crystal & symmetry & case & method & result & experiment \\
\hline
ZnMgCaN$_2$ & P3m1, No. 156 & - & DFT-r2SCAN & conduction-band density of states effective mass 0.19 m₀; m*$_e$ along the lightest axis 0.20 m₀; heaviest principal electron mass 0.20 m₀; interband spacing to the next-higher band at the electron band edge 2.94 eV; density of states effective mass of holes m$_{dh}$ 1.65 m₀; hole effective mass in the lightest direction 0.69 m₀ & - \\
copper aluminum oxide & R$\bar{3}$m, No. 166 & - & DFT-HSE06 & theoretical bandgap energy 2.46 eV & - \\
Sr5Mg6Hg4P10 & C2/m & - & DFT-r2SCAN & conduction-band density of states effective mass 0.69 m₀; m*$_e$ along the lightest axis 0.17 m₀; heaviest principal electron mass 1.69 m₀; interband spacing to the next-higher band at the electron band edge 0.17 eV; density of states effective mass of holes m$_{dh}$ 0.52 m₀; hole effective mass in the lightest direction 0.20 m₀ & - \\
ZrLuTlF$_{10}$ & P2$_1$, No. 4 & - & DFT-r2SCAN & ε$_s$ 6.8 & - \\
Rh$_3$ScB$_2$ & Cm, No. 8 & - & DFT-r2SCAN & volume per atom 12.4 Å3/atom & - \\
rubidium ditungstate & P2$_1$/c, No. 14 & - & r2SCAN with independent particles and HSE06's gap & ion-clamped dielectric constant within the independent-particle approximation (IPA) 3.95; Abbe's number 25.8; variation of the optical absorption onset with polarisation 0.45 eV; linear absorption coefficient at a wavelength of 589 nm 0.00 per μm & - \\
Al$_3$LuO$_6$ & R3, No. 146 & - & r2SCAN with independent particles and HSE06's gap & Abbe's number 70.3 & - \\
alpha-bismuth triborate & C2, No. 5 & - & DFT-HSE06 & E$_f$ -2.21 eV per atom & - \\
delafossite ScAgO$_2$ & - & - & DFT-r2SCAN & hole effective mass in the heaviest direction 1.30 m₀; VB1–VB2 splitting at the VBM 1.11 eV; minimum CB to CB+1 separation ΔE$_{min}$ around the CBM 2.04 eV; minimum energy spacing between the highest and second-highest valence bands near the band edge 1.01 eV; abs(E$_c$↑ − E$_c$↓) 0.00 eV; depth of the highest opposite-spin valence state below the valence band maximum 0.00 eV & - \\
ScCoTe & F$\bar{4}$3m, No. 216 & - & r2SCAN+rVV10 & E$_f$ -0.79 eV per atom & - \\
RhHf$_2$ & Fd$\bar{3}$m, No. 227 & - & DFT-r2SCAN & density 13.12 g/cm^3; signed distance to the hull of all other phases (positive above) -6 meV per atom; E$_{coh}$ 6.69 eV per atom; DOS at the Fermi level 0.81 per eV per atom & - \\
Ba$_2$B$_3$S$_6$Br & R$\bar{3}$c, No. 167 & - & DFT-HSE06 & theoretical smallest direct band-gap energy E$_g$,dir 4.05 eV; density 2.78 g/cm^3; signed distance to the hull of all other phases (positive above) 17 meV per atom & - \\
SnSb4 & R-3m & - & r2SCAN+rVV10 & total magnetic moment per atom 0.00 μB/atom & - \\
PdTe$_5$ & P2/m, No. 10 & - & r2SCAN, for the best-conducting or the mean polarisation & energy ħω_pl of the lowest plasma resonance (highest-conductivity or mean polarisation) 17.35 eV & - \\
dicalcium cuprate & Immm, No. 71 & - & r2SCAN+rVV10 & density 4.32 g/cm^3; signed distance to the hull of all other phases (positive above) -6 meV per atom; E$_{coh}$ 5.32 eV per atom & density = 4.28 g/cm³ (single crystal, directly measured density) \\
In$_2$CaTe & I4/mmm, No. 139 & wavelength: 633, thickness: 10 & PBEsol, from the optical spectrum & Drude plasma frequency 5.89 eV & - \\
GeNCl & Pmmn, No. 59 & - & r2SCAN+D4 & minimum optical vibrational frequency 102 cm-1; max. Gamma-point phonon frequency (incl. LO/TO splitting) 879 cm-1; total hyperbolic bandwidth 429 cm-1 & - \\
HgTh2N2Te2 & P-4m2 & - & DFT-HSE06 & theoretical smallest direct band-gap energy E$_g$,dir 1.36 eV; density 9.03 g/cm^3 & - \\
BeBa$_4$O$_3$Te$_2$ & P6$_3$/mmc, No. 194 & - & DFT-r2SCAN & volume per atom 29.6 Å3/atom & - \\
Cu$_3$YTe$_3$ & R$\bar{3}$, No. 148 & - & r2SCAN+rVV10 & hole effective mass in the heaviest direction 0.64 m₀; VB1–VB2 splitting at the VBM 0.00 eV; minimum CB to CB+1 separation ΔE$_{min}$ around the CBM 0.18 eV; minimum energy spacing between the highest and second-highest valence bands near the band edge 0.00 eV; limited density-of-states mass m$_{de}$ for electrons 1.93 m₀ & - \\
In$_2$PbS$_4$ & Pnma, No. 62 & - & DFT-r2SCAN & volume per atom 22.6 Å3/atom & volume = 22.13 Å³/atom (diffraction) \\
LiPd7 & Fm-3m & - & DFT-r2SCAN & maximum magnetic moment on an individual atom 0.37 Bohr magnetons; μ_0M_s 0.24 T; unsigned degree of spin polarisation at E$_F$ 41 %; FM stabilisation energy against the most favourable competing order 6 meV per magnetic atom & - \\
Ca$_2$Si$_2$I & R$\bar{3}$m, No. 166 & - & r2SCAN+rVV10, for the best-conducting or the mean polarisation & energy ħω_pl of the lowest plasma resonance (highest-conductivity or mean polarisation) 15.16 eV & - \\
CaTe$_3$ & P$\bar{3}$m1, No. 164 & - & r2SCAN+rVV10 & volume per atom 32.1 Å3/atom & - \\